compound  space group  system  functional  remark  formation energy from the elements [eV atom⁻¹]  lab value
Ni<sub>2</sub>Pd<sub>2</sub>Si (nickel palladium silicide)  Cmmm, No. 65  (1,1) superlattice  WC  doubtful: it includes the strain energy of another functional's geometry  -0.28  -
Ta-Ru-Co-Pt compound TaRuCoPt  Pmmm, No. 47  -  PBEsol  -  -0.45  -
FeCoNi3  R3m  -  PBEsol  -  0.00  -
ZrPtSi<sub>2</sub> (zirconium platinum silicide)  Cmcm, No. 63  -  LDA  doubtful: it includes the strain energy of another functional's geometry  -0.89  -
AgAuF<sub>4</sub> (silver gold fluoride)  Pmmn, No. 59  (2,2) superlattice  SCAN+rVV10  doubtful: it includes the strain energy of another functional's geometry  -1.08  -
Ni-Ag-In compound NiAgIn<sub>4</sub>  P4/mbm, No. 127  (2,2) superlattice  LAK  doubtful: it includes the strain energy of another functional's geometry  0.01  -
Zn4RhCoMn2  P4/mmm  periodic 1/1 multilayer  MACE-MPA-0 (machine-learned potential)  -  -0.13  -
Sn2Co4CuMn  P4/mmm  periodic 1/1 multilayer  vdW-DF2  doubtful: it relaxed to a cell whose proportions differ from the given one's by over 8%  0.20  -
Ti3Al  P63/mmc  -  AM05  doubtful: it includes the strain energy of another functional's geometry  -0.29  formation enthalpy -100 kJ/mol
Sr<sub>2</sub>MnZnO<sub>2</sub>S<sub>2</sub>  P3m1, No. 156  -  PBEsol  -  -1.81  -
MgCdHg<sub>2</sub>Se<sub>4</sub> (magnesium cadmium mercury selenide)  Pmm2, No. 25  -  LDA  doubtful: it includes the strain energy of another functional's geometry  -0.53  -
W-Pd-Au compound WPd<sub>2</sub>Au  R-3m, No. 166  -  r2SCAN  -  0.00  -
Pb<sub>2</sub>CdSnSe<sub>2</sub>S<sub>2</sub>  P2/m, No. 10  (2,2) superlattice  PBEsol  -  -0.49  -
Al<sub>2</sub>SeS  Cmmm, No. 65  (3,3) superlattice  PET-OMAD-S (machine-learned potential)  -  -0.67  -
Mo-Ir-Rh-Co compound Mo<sub>4</sub>IrRhCo<sub>2</sub>  P4/nmm, No. 129  (2,2) superlattice  LDA  doubtful: it includes the strain energy of another functional's geometry  -0.14  -
Zr4CuAs  P4/mcc  -  MS-B86bl  doubtful: it includes the strain energy of another functional's geometry  -0.54  -
KNaCu<sub>2</sub>Se<sub>2</sub> (potassium sodium copper selenide)  P-3m1, No. 164  -  optB88-vdW  -  -0.71  -
CoN  F-43m  -  HSE06  doubtful: it includes the strain energy of another functional's geometry  0.59  -
Sc-Ru-Co compound Sc<sub>3</sub>Ru<sub>2</sub>Co  Cmmm, No. 65  -  HSE06  doubtful: it includes the strain energy of another functional's geometry  -0.55  -
Hf<sub>2</sub>Nb<sub>2</sub>C<sub>2</sub>SeS  P-6m2, No. 187  (1,1) superlattice  PET-OMAD-S (machine-learned potential)  -  -1.11  -
Sr-Cu-Bi compound Sr<sub>2</sub>CuBi  Fm-3m, No. 225  -  PBEsol+D3(BJ)  doubtful: it includes the strain energy of another functional's geometry  -0.46  -
CoPtNiSi3  #160  -  r2SCAN  -  -0.33  -
LaRhPdBiAs  P4/nmm, No. 129  -  PBEsol  -  -0.84  -
Pd-Rh-Al compound PdRhAl<sub>4</sub>  P4/mmm, No. 123  (1,1) superlattice  RPA@r2SCAN  -  -0.64  -